According to PET-MAD-S 1.6 (machine-learned potential), InAlPSb [P3m1] has a shear modulus (Hill average) of 28.05 GPa, a Young's modulus (Hill average) of 72.28 GPa, an elastic constant C11 of 97.48 GPa, an elastic constant C12 of 41.23 GPa, an elastic constant C13 of 28.73 GPa and an elastic constant C33 of 120.4 GPa. According to GGA-PBE, Hf2ZrSnO8 [Pmm2] (remark: doubtful) has a hole mass (harmonic mean over directions) of 1.494 m_e. At the GGA-PBE level, GeSi7C8 [R3m] shows a mean electron mass of 0.50 electron masses. According to PET-OMat-S (machine-learned potential), CsGeClI2 [Pmmm] has a bulk modulus of 18 GPa. According to GGA-PBEsol, Ga4Al2P3Sb3 [Pm] has a volume of 24.3 Å³ per atom. According to PBE+D3(BJ), In4PAsSb2 [Cm] (+3% biaxial strain in the (001) plane) (remark: doubtful) has a density of states within about 0.2 eV of the Fermi level of 0.040 states/eV per atom. At the PET-OMat-S (machine-learned potential) level, HfZrSi3 [Cc] (-2.4% biaxial strain parallel to (001)) shows an energy relative to the unstrained cell of 10.16 meV/atom and a mean in-plane stress, positive in tension of -4.050 GPa. According to r²SCAN, Zr2SnPtS8 [C2/m] (-1.2% biaxial strain in the (100) plane) has a calculated band gap of 0.78 eV. According to PBE+D3(BJ), Ti2CTe2 [I4/mmm] (at 6 GPa) has a density of 6.285 g/cm³, a mean distance to the nearest neighbour of 2.339 Å and a mean distance from the Te site to its 5 nearest neighbours of 2.929 Å. At the LDA level, In3V3N8 [Pm] (remark: doubtful: it includes the strain energy of another functional's geometry) shows an energy of formation of -0.47 eV per atom. According to GGA-PBEsol, Sr2BiVO6 [P4/mmm] (remark: not the ground state) has a volume of 13.9 Å³ per atom. At the SevenNet-l3i5 (machine-learned potential) level, SrCaSn2O6 [P4/mmm] shows a volume of 13.7 Å³ per atom. According to SevenNet-0 (machine-learned potential), Mo2FeB2 [P4/mbm] (+2% [100] uniaxial strain) has a volume of 10.6 Å³ per atom. Measurements on unstrained Mo2FeB2 (P4/mbm) find a volume of 10.60 Å³/atom (diffraction). According to LDA, TaSbO5 [I4mm] (at 20 GPa) has a calculated smallest direct gap of 0.923 eV. According to PBE+D3(BJ), TiTaSe4 [P-6m2] has a density of states within about 0.2 eV of the Fermi level of 0.585 states/eV per atom. According to GW (G₀W₀@PBE), Cs2PtH6 [Fm-3m] has a calculated band gap of 6.14 eV. At the GGA-PBEsol level, cuprite (Cu2O) (+1.2% biaxial strain parallel to (001)) shows an energy relative to the unstrained cell of 0.445 meV/atom. According to PBE+D3(BJ), Mo2S3Se [P3m1] has a lattice constant a of 3.179 Å, a lattice constant c of 12.23 Å, a density of 5.693 g/cm³, a mean distance to the nearest neighbour of 2.421 Å, a shortest distance from Mo to its first shell of neighbours of 2.396 Å and a longest distance from Mo to its first shell of neighbours of 2.518 Å. At the PBE+D3(BJ) level, In2SbBi [P4mm] (at 6 GPa) shows a lattice constant a of 4.809 Å, a lattice constant c of 4.404 Å, a density of 9.136 g/cm³, a mean distance to the nearest neighbour of 3.028 Å, a shortest distance from Bi to its first shell of neighbours of 3.062 Å and a longest distance from Bi to its first shell of neighbours of 3.062 Å. At the GGA-PBE level, Zn3S2Se [P3m1] shows a lowest optical phonon at the zone centre (negative if imaginary) of 53.50 cm⁻¹, a mean electronic relative permittivity of 6.391 and a long-wavelength refractive index (mean over directions) of 2.528. According to PET-OMat-S (machine-learned potential), Sn [Ia-3] has a volume of 32.9 Å³ per atom. Measurements on Sn (I41/amd) find a volume of 27.05 Å³/atom (diffraction). According to GGA-PBE, Heusler ScPd2In has a density of states within about 0.2 eV of the Fermi level of 0.513 states/eV per atom, a mean Fermi velocity of 6.373 10⁵ m/s, a shear modulus (Hill average) of 38.39 GPa, a Young's modulus (Hill average) of 104.0 GPa, an elastic constant C11 of 144.8 GPa and an elastic constant C12 of 106.1 GPa. At the PET-OMat-S (machine-learned potential) level, ZnO [F-43m] (-1% biaxial strain in the (111) plane) shows a volume of 12.2 Å³ per atom. In the lab, unstrained ZnO (P63mc) shows a volume of 11.90 Å³/atom (298 K, diffraction). At the PBE+D3(BJ) level, 2H-WSSe [P6_3mc] (+2% equibiaxial strain in (0001), other strain components zero) shows a hole mass (harmonic mean over directions) of 0.660 m_e, an energy relative to the unstrained cell of 12.03 meV/atom and a mean in-plane stress, positive in tension of 4.986 GPa. At the GGA-PBEsol level, LuYIn4Ga2 [Pmm2] shows a lattice constant a of 4.371 Å, a lattice constant b of 4.449 Å, a lattice constant c of 8.906 Å, a density of 8.271 g/cm³, a mean distance to the nearest neighbour of 3.080 Å and a shortest distance from Y to its first shell of neighbours of 3.069 Å. According to GGA-PBE, Al2Ga2P3As [Pm] (at 2 GPa) has a volume of 21.2 Å³ per atom. At the GGA-PBEsol level, TiZrO4 [R-3m] (at 3 GPa) shows a change in volume of -1.115 %. At the GGA-PBEsol level, Sb [Pm-3m] (at 4 GPa) shows a mean Fermi velocity of 16.55 10⁵ m/s. According to optB88-vdW, VHfTaSe6 [P3m1] (remark: doubtful: it includes the strain energy of another functional's geometry) has an energy of formation of -0.94 eV per atom. According to HSE06@PBE, rock salt AgCl [Fm-3m] (+0.75% [110] uniaxial strain) has a calculated smallest direct gap of 4.681 eV. In experiments on unstrained AgCl (Fm-3m), the smallest direct gap is 5.1 eV (roughly, at an unstated temperature, from the absorption edge). At the SevenNet-l3i5 (machine-learned potential) level, Mg6ZnO7 [C2/m] (+0.5% biaxial strain in the (100) plane) shows a volume of 9.8 Å³ per atom. According to MACE-MPA-0 (machine-learned potential), RuTiCN [P6_3mc] has a bulk modulus of 191 GPa.